Simulation summary

[r2SCAN+rVV10] TiCl2F2 in I4/mmm: net magnetic moment = 0.00 μB per atom
[HSE06+D3] TlBiP2S6 in P21: computed band gap = 2.68 eV [measured: optical gap 1.81 eV (at 298 K, by diffuse reflectance)]
[our DFT code (PBEsol)] HfO2: monoclinic HfO2 with 2 C and 1 N added, and 1 O removed, in charge state +1, structure a697f7: energy from the start = -2.03 eV
[RPBE adsorption energies and vibrations in a desorption rate by detailed balance] (111) surface of palladium strained by +1% and held at 150 °C: desorption temperature = 506 K
[r2SCAN meta-GGA] MgAu8 in C2/m: density = 16.88 g/cm³, states at Fermi level = 0.29 per eV per atom
[r2SCAN meta-GGA] IrTaO4 in I4_1md: volume = 11.3 Å³ per atom
[DFT (PBEsol)] ZrSn3O8 in P2: formation energy = -2.14 eV per atom
[VASP (PBEsol)] GaSb incorporating 30% GaAs and 10^19.35 germanium atoms per cm³, grown at 500 °C with anion share 0.6 under a hydrogen pressure of 10^−1 bar and subsequently heat-treated at 400 °C: log10 of the holes per cm³ = 19.35, acceptor level = 0.0157 eV, log10 of the solubility per cm³ = 20.07, supersaturation = -0.241 eV